WC-type MoN (P-6m2) by SevenNet-l3i5 (machine-learned potential) => V/N 10.3 A^3/atom; vs measured: MoN (P63mc): volume = 10.01 Å³/atom (diffraction)
MoSe$_2$F (R-3m) by PBEsol+DMFT => long-time d-shell moment in the paramagnet (maximum over sites) 0.127 μ_B, maximum short-time (τ = 0) d-shell moment 1.806 μ_B, quasiparticle mass enhancement 1.096
Zn$_2$Cd$_2$S$_2$SeTe (C2), superlattice with 1/1 periodicity by HSE => avg. distance from Zn to its 4 NNs 2.478 angstrom, avg. distance from Cd to its 4 NNs 2.636 angstrom
SrCaNb$_2$O$_6$ (P4/mmm), superlattice with 1/1 periodicity by DFT-LDA => density of states within about 0.4 eV of the Fermi energy 0.252 states/eV per atom
ZrTiS4 (C2/m) by DFT-LDA => V/N 19.1 A^3/atom
LaAu$_4$In (F-43m) by GGA-PBEsol => G$_{VRH}$ 24.42 GPa, modulus of elasticity (Hill average) 68.48 GPa, C$_{11}$ 131.9 GPa, C$_{12}$ 109.5 GPa, C$_{44}$ 40.80 GPa, highest zone-center phonon frequency of the computed cell 197.3 cm^-1
Ca$_2$CdZnSe$_2$S$_2$ (Pm), superlattice with 2/2 periodicity by PET-MAD-S 1.6+D3(BJ) (machine-learned potential) => G$_{VRH}$ 8.03 GPa, modulus of elasticity (Hill average) 22.81 GPa, ν$_{VRH}$ 0.419, longitudinal sound speed in the polycrystalline material 4.010 km/s, isotropic aggregate V$_S$ 1.496 km/s, elastic Debye temperature θ$_D$ 167.0 K
Ag$_2$AuIn (P3m1) by DFT-LDA => V/N 17.7 A^3/atom
CoCuAuNi2 (Pmn21), 2 + 2 superlattice by GGA-PBEsol => ΔH$_f$ 0.11 eV per atom
Li$_2$LaYCu$_4$P$_4$ (P-3m1), superlattice with 2/2 periodicity by r²SCAN => D$_{calc}$ 5.515 g/cm^3, nearest-neighbor distance averaged over all atoms 2.485 angstrom, lattice parameter a 4.003 angstrom, c-axis length 26.90 angstrom, avg. distance from Y to its 14 NNs 3.068 angstrom, avg. distance from La to its 14 NNs 3.196 angstrom
Ta$_3$Ti$_3$WIr$_5$ (Cmm2), superlattice with 1/1 periodicity by r²SCAN => avg. distance from Ta to its 14 NNs 2.962 angstrom
ScAg$_4$Sn (F-43m) by PET-OMat-S (machine-learned potential) => V/N 20.2 A^3/atom
ordered Zn0.5Cd0.5S0.25Se0.25Te0.5 (C2), 1/1 superlattice by HSE => V/N 27.9 A^3/atom
MoPtPd (Imm2) by rSCAN => density of states within about 0.4 eV of the Fermi energy 0.622 states/eV per atom
FeCoRuGe (R-3m), superlattice with 2/2 periodicity by r²SCAN => longitudinal sound speed in the polycrystalline material 6.001 km/s, isotropic aggregate V$_S$ 3.079 km/s, elastic Debye temperature θ$_D$ 442.4 K
CoAuCuIn (P4$_2$/mmc) by r²SCAN (remark: not the ground state; doubtful) => D$_{calc}$ 12.25 g/cm^3, nearest-neighbor distance averaged over all atoms 2.711 angstrom, lattice parameter a 4.027 angstrom, c-axis length 7.260 angstrom, avg. distance from Co to its 14 NNs 2.881 angstrom
Hf$_3$Zr$_3$Ru$_4$Ir$_2$ (P4/mmm), superlattice with 1/1 periodicity by GGA-PBEsol => density of states within about 0.4 eV of the Fermi energy 0.584 states/eV per atom, G$_{VRH}$ 74.43 GPa, modulus of elasticity (Hill average) 199.5 GPa, C$_{11}$ 312.3 GPa, C$_{12}$ 159.8 GPa, C$_{13}$ 148.3 GPa
Ta$_3$Ru (Cmcm) by r²SCAN => density of states within about 0.4 eV of the Fermi energy 0.545 states/eV per atom
CsTlPdSe$_2$ (Imm2) by GGA-PBEsol (remark: doubtful) => harmonic average of the effective mass of holes over crystal directions 0.523 m_0
Fe6Sc2N (P4/mmm) by r²SCAN-L => density of states within about 0.4 eV of the Fermi energy 0.666 states/eV per atom, spin polarization near E$_F$ -42.31 %, maximum local spin moment 2.194 μ_B
Pt$_5$In (Cmmm) by r²SCAN => lattice parameter a 4.025 angstrom, b 12.01 angstrom, c-axis length 3.958 angstrom, D$_{calc}$ 18.93 g/cm^3, nearest-neighbor distance averaged over all atoms 2.795 angstrom, avg. distance from In to its 12 NNs 2.829 angstrom
BaCaZn$_2$Bi$_2$H$_2$ (Pm), superlattice with 1/1 periodicity by GGA-PBEsol => ΔH$_f$ -0.52 eV per atom
D022 TaAl3 (I4/mmm) by MS-PBEl => density of states within about 0.4 eV of the Fermi energy 0.192 states/eV per atom
Ti$_4$Sn$_2$CP (P-6m2), superlattice with 2/2 periodicity by PET-OMat-S (machine-learned potential) => V/N 16.5 A^3/atom